Simulation summary

K$_{2}$Co(HPO$_{3}$)$_{2}$·2H$_{2}$O (C2/m, No. 12)
functional: r²SCAN+U
average volume per atom: 11.6 Å^3/atom
experiment: volume = 11.56 Å³/atom (295 K, diffraction)